beta-Li2SO4: theory against experiment

Volume: calculated: r2SCAN+D3(BJ) 11.36 Å³/atom; PBEsol 11.84 Å³/atom; HSE06 11.82 Å³/atom; SevenNet-l3i5 (machine-learned potential) 12.33 Å³/atom; SevenNet-0 (machine-learned potential) 12.33 Å³/atom; PBE 12.14 Å³/atom; PBE+D3(BJ) 11.69 Å³/atom; r2SCAN 11.66 Å³/atom; MACE-MPA-0 (machine-learned potential) 12.44 Å³/atom; RPBE 13.15 Å³/atom; r2SCAN+rVV10 11.41 Å³/atom | measured: 11.70 Å³/atom (diffraction)
Density: calculated: r2SCAN+rVV10 2.28 g/cm³; PBE 2.148 g/cm³; HSE06 2.21 g/cm³; r2SCAN 2.24 g/cm³ | measured: 2.21 g/cm³ (288 K); 2.221 g/cm³ (α, monoclinic, 293 K)
Highest zone-center phonon (calculated without LO-TO splitting): calculated: r2SCAN+rVV10 1206 cm⁻¹; HSE06 1229 cm⁻¹; r2SCAN 1203 cm⁻¹ | measured: 1194 cm⁻¹ (Raman)
Formation energy: calculated: PBEsol -1.987 eV/atom; PBE -1.936 eV/atom; r2SCAN -2.043 eV/atom; MACE-MPA-0 (machine-learned potential) -2.067 eV/atom; HSE06 -1.991 eV/atom; SevenNet-0 (machine-learned potential) -1.939 eV/atom; PBE+D3(BJ) -1.856 eV/atom; r2SCAN+rVV10 -2.073 eV/atom | measured: -1437.2 kJ/mol, or -2.1279 eV/atom (formation enthalpy, monoclinic, 298 K); -1436 kJ/mol, or -2.126 eV/atom (formation enthalpy, monoclinic); -334.2 kcal/mol, or -2.07 eV/atom (formation enthalpy, 298 K)